With DFT-PBE, we obtain for O<sub>3</sub>PbZr [P4mm] a theoretical band gap of 2.15 eV.
With DFT (r2SCAN), we obtain for the (110) thortveitite-type O<sub>7</sub>Si<sub>2</sub>Y<sub>2</sub> surface (16.3-Å-thick slab) a theoretical band gap of 4.87 eV.
With PBE+D3(BJ), we obtain for tetragonal S<sub>2</sub>Si [I-42d] a theoretical band gap of 3.22 eV.
Calculations on ordered Sn<sub>0.5</sub>Si<sub>0.5</sub>O<sub>2</sub> [C2] with HSEsol yield a theoretical band gap of 4.21 eV.
Calculations on the (111) antifluorite Li<sub>2</sub>Te surface (3.7-Å-thick slab) with PBE+D3(BJ)+SOC yield a theoretical band gap of 2.82 eV.
Calculations on LiNiSSe [P3m1] with PBE+rVV10L yield a theoretical band gap of 0.00 eV.
With DFT-PBEsol, we obtain for an isolated sheet of ClI<sub>2</sub>P<sub>3</sub>Zn<sub>6</sub> a theoretical band gap of 0.73 eV.
Calculations on Cd4S2TeSe [I-42m] with HSE06@PBE yield a theoretical band gap of 1.46 eV.
When Bi2Te3 (R-3m) is measured, the band gap is 0.5 eV (film, 1 layer, In situ ARPES). With PBEsol+D3(BJ), we obtain for an isolated sheet of rhombohedral Bi<sub>2</sub>Te<sub>3</sub> (thickness of 2 layers) a theoretical band gap of 0.59 eV.
Calculations on HfO<sub>6</sub>PbSrZr [R3m] with DFT-PBEsol yield a theoretical band gap of 3.59 eV.
With DFT (r2SCAN), we obtain for the (11-20) AlAsInP surface [R3m] (10.1-Å-thick slab) a theoretical band gap of 1.13 eV.
Calculations on Zr2HfGeO8 [I-4] with HSE06@PBE yield a theoretical band gap of 6.25 eV.
Calculations on a sheet of SrFI [P4/nmm] (1 layer) with hybrid DFT (HSE06) yield a theoretical band gap of 5.68 eV.
With B3LYP, we obtain for O<sub>2</sub>STeZr<sub>2</sub> [P2<sub>1</sub>] a theoretical band gap of 2.83 eV.
In the lab, bulk IrO2 (rutile, P42/mnm) shows a band gap of 0 eV (metallic, no gap). Calculations on the (110) IrO<sub>2</sub> surface [P4<sub>2</sub>/mnm] (16.0-Å-thick slab) with DFT (r2SCAN) yield a theoretical band gap of 0.00 eV.
With DFT-PBEsol, we obtain for the (010) ordered Sb<sub>2</sub>Se<sub>0.5</sub>Te<sub>2.5</sub> surface [Cm] (4.2-Å-thick slab) a theoretical band gap of 1.23 eV.